Calculated properties

Crystal  Space group  Case  Method  Remark  Result  experiment
trigonal InBNAs  P3m1  -  DFT-LDA  doubtful  density of states within about 0.2 eV of the Fermi energy 0.297 states/eV per atom; average Fermi velocity 8.356 10⁵ m/s  -
hexagonal intermetallic Fe2CoNi  P-6m2  (11-20) biaxial strain, ε = +2%  DFT (PBE)  -  density of states within about 0.2 eV of the Fermi energy 1.201 states/eV per atom; average Fermi velocity 2.441 10⁵ m/s; spin polarisation of the electronic states near the Fermi level -36.21 %; maximum local spin moment 2.281 Bohr magnetons  -
rhombohedral intermetallic NiFe  R-3m  -  revTPSS  -  density of states within about 0.2 eV of the Fermi energy 0.827 states/eV per atom; average Fermi velocity 3.697 10⁵ m/s; spin polarisation of the electronic states near the Fermi level -59.60 %; maximum local spin moment 2.507 Bohr magnetons  NiFe (alloy, Fm-3m): ordered moment 2.6 μB (for Fe, neutron diffuse scattering)
YReFe2Si2  Cmmm  on the lattice of YReRu2Si2  optB88-vdW  -  density of states within about 0.2 eV of the Fermi energy 1.048 states/eV per atom; spin polarisation of the electronic states near the Fermi level -25.53 %; maximum local spin moment 1.717 Bohr magnetons  -
tetragonal Sr2HfMnO6 (strontium hafnium manganese oxide)  P4/mmm  P = 20 GPa  DFT (PBEsol)  not the ground state; doubtful  density of states within about 0.2 eV of the Fermi energy 0.090 states/eV per atom; spin polarisation of the electronic states near the Fermi level 99.45 %  -
hexagonal HfMoPb2S4 (hafnium molybdenum lead sulfide)  P-6m2  +3% uniaxial deformation along [1-100]  rev-vdW-DF2  -  density of states within about 0.2 eV of the Fermi energy 0.580 states/eV per atom; strain energy per atom 6.655 meV/atom; σ (uniaxial, tension positive) 2.985 GPa  -
γ-CuTi  -  -  DFT (PBE)  -  density of states within about 0.2 eV of the Fermi energy 0.621 states/eV per atom; average Fermi velocity 3.802 10⁵ m/s  -
Heusler InNi2Mn  -  constrained to the MnCu2In lattice  DFT (PBE)  -  density of states within about 0.2 eV of the Fermi energy 0.740 states/eV per atom; average Fermi velocity 4.516 10⁵ m/s; spin polarisation of the electronic states near the Fermi level -36.27 %; modulus of rigidity (Hill average) 24.94 GPa; Hill-averaged Young's modulus 68.65 GPa; elastic tensor component C11 100.2 GPa  -
trigonal PbSi2C2Sn  P3m1  -  r2SCAN meta-GGA  -  density of states within about 0.2 eV of the Fermi energy 0.261 states/eV per atom  -
orthorhombic AlGaNP  Pmm2  (010) biaxial strain, ε = +1%  DFT-LDA  doubtful  density of states within about 0.2 eV of the Fermi energy 0.039 states/eV per atom  -
monoclinic TaNbC (tantalum niobium carbide)  P2/m  (001) biaxial strain, ε = -1%  DFT (PBE)  -  density of states within about 0.2 eV of the Fermi energy 0.327 states/eV per atom  -
InB2Sb3  Imm2  -  SCAN  doubtful  density of states within about 0.2 eV of the Fermi energy 0.065 states/eV per atom  -
hcp Al  -  -  MS2  -  density of states within about 0.2 eV of the Fermi energy 0.405 states/eV per atom; average Fermi velocity 15.24 10⁵ m/s  -
orthorhombic intermetallic NbAl  Cmme  -  LAK  -  density of states within about 0.2 eV of the Fermi energy 0.474 states/eV per atom; average Fermi velocity 5.064 10⁵ m/s  -
Pt  Fm-3m  -  DFT (PBE)  -  density of states within about 0.2 eV of the Fermi energy 1.877 states/eV per atom; average Fermi velocity 4.062 10⁵ m/s  -
trigonal NbMoN2 (niobium molybdenum nitride)  P-3m1  +1% uniaxial deformation along [0001]  DFT (PBE)  -  density of states within about 0.2 eV of the Fermi energy 0.410 states/eV per atom; strain energy per atom 2.119 meV/atom; σ (uniaxial, tension positive) 6.727 GPa  -